Calculations on tetragonal AgAs2Ga3Te2 [#115] (on the lattice of AgAl3As2Te2) with r2SCAN (remark: without LO-TO splitting) yield a highest zone-center phonon of 258 cm-1. Calculations on tetragonal O4SiZn2 [#121] with AM05+U (remark: without LO-TO splitting) yield a highest zone-center phonon of 892 cm-1. Calculations on rhombohedral Ba3Lu4O9 [#155] (+1% biaxial strain in the (0001) plane) with PBEsol (remark: without LO-TO splitting) yield a highest zone-center phonon of 664 cm-1. Calculations on rhombohedral Ca2Pd3Si [#166] with MACE-MPA-0 (machine-learned potential) (remark: without LO-TO splitting) yield a highest zone-center phonon of 256 cm-1. Calculations on rhombohedral NaS2Sb [#160] with PBEsol (remark: without LO-TO splitting) yield a highest zone-center phonon of 257 cm-1. Calculations on L12 Pd3Sn [Pm-3m] (+1% biaxial strain in the (110) plane) with r2SCAN (remark: without LO-TO splitting) yield a highest zone-center phonon of 198 cm-1. Calculations on monoclinic Pb4S2SnTe3 [#8] with SevenNet-0 (machine-learned potential) (remark: without LO-TO splitting) yield a highest zone-center phonon of 207 cm-1. Calculations on monoclinic LiO [#12] with PBEsol (remark: without LO-TO splitting) yield a highest zone-center phonon of 880 cm-1. When LiO (P63/mmc) is measured, the highest zone-centre phonon is 790 cm⁻¹ (powder, Raman). Calculations on monoclinic AlN2Sc [#12] with r2SCAN (remark: without LO-TO splitting) yield a highest zone-center phonon of 784 cm-1. With SevenNet-0 (machine-learned potential), we obtain for tetragonal AlMoNbTi [#99] (+5.4% shear strain between [001] and [110]) (remark: without LO-TO splitting) a highest zone-center phonon of 278 cm-1. Calculations on trigonal SSn6Te5 [#164] (-3% biaxial strain in the (10-10) plane) with r2SCAN (remark: without LO-TO splitting) yield a highest zone-center phonon of 191 cm-1. With MACE-MPA-0 (machine-learned potential), we obtain for orthorhombic Hf2N2Sc [#71] (remark: without LO-TO splitting) a highest zone-center phonon of 447 cm-1. With PBEsol, we obtain for trigonal silver fulminate (AgNCO) [R-3] (remark: without LO-TO splitting) a highest zone-center phonon of 2147 cm-1. Calculations on monoclinic CsGaTe2 [#15] with r2SCAN (remark: without LO-TO splitting) yield a highest zone-center phonon of 233 cm-1. Calculations on trigonal AgPd2Sn2 [#164] with PBEsol (remark: without LO-TO splitting) yield a highest zone-center phonon of 185 cm-1. Calculations on cubic Laves phase Cr2Ta (+2.25% biaxial strain in the (111) plane) with optB88-vdW (remark: without LO-TO splitting) yield a highest zone-center phonon of 393 cm-1. With PBEsol, we obtain for orthorhombic NiPtRu2 [#65] (remark: without LO-TO splitting) a highest zone-center phonon of 255 cm-1. With rVV10, we obtain for triclinic C2CuN2O2 [#2] (remark: not the ground state; without LO-TO splitting) a highest zone-center phonon of 2179 cm-1. Calculations on orthorhombic Mg3Se4Zn [#38] (-1% biaxial strain in the (010) plane) with r2SCAN (remark: without LO-TO splitting) yield a highest zone-center phonon of 320 cm-1. Calculations on cubic Co2InSc [#225] with PBEsol (remark: without LO-TO splitting) yield a highest zone-center phonon of 260 cm-1. With PET-OMat-S (machine-learned potential), we obtain for MnNi3S4 [P-43m] (-0.75% biaxial strain in the (110) plane) (remark: without LO-TO splitting) a highest zone-center phonon of 427 cm-1. Calculations on cubic BHf4N3 [#221] with PET-OMAD-S (machine-learned potential) (remark: without LO-TO splitting) yield a highest zone-center phonon of 639 cm-1. With r2SCAN, we obtain for cubic Al4SrY [#216] (+1% biaxial strain in the (110) plane) (remark: without LO-TO splitting) a highest zone-center phonon of 337 cm-1. With MACE-MPA-0 (machine-learned potential), we obtain for Sc3PdO [I4/mcm] (remark: without LO-TO splitting) a highest zone-center phonon of 326 cm-1. With HSE06, we obtain for hexagonal AlBCr2 [#194] (+1.6% uniaxial strain along [11-20], other dimensions held) (remark: without LO-TO splitting) a highest zone-center phonon of 743 cm-1. With PBEsol, we obtain for monoclinic Ca2O8Sn3 [#12] (-2% uniaxial strain along [010]) (remark: without LO-TO splitting) a highest zone-center phonon of 615 cm-1. Calculations on tetragonal As2CaMgRb2 [#115] with N12 (remark: without LO-TO splitting) yield a highest zone-center phonon of 239 cm-1. Calculations on trigonal Mg2O4Ti [#164] (+1.5% shear strain between [1-100] and [0001]) with r2SCAN (remark: without LO-TO splitting) yield a highest zone-center phonon of 772 cm-1. Experimentally, unstrained Mg2O4Ti (alloy, Fd-3m) has a highest zone-centre phonon of 728 cm⁻¹ (Raman spectroscopy). With PBEsol, we obtain for MgY4Zn2Al [R-3m] (remark: without LO-TO splitting) a highest zone-center phonon of 251 cm-1. With r2SCAN, we obtain for rhombohedral La4Sc [#166] (at 1.5 GPa) (remark: without LO-TO splitting) a highest zone-center phonon of 152 cm-1. With r2SCAN, we obtain for orthorhombic CaO8TeZr2 [#65] (-3% biaxial strain in the (001) plane) (remark: without LO-TO splitting) a highest zone-center phonon of 852 cm-1. With PET-OMat-S (machine-learned potential), we obtain for CsAcSeTe [R3m] (-2.4% uniaxial strain along [0001], other dimensions held) (remark: without LO-TO splitting) a highest zone-center phonon of 125 cm-1.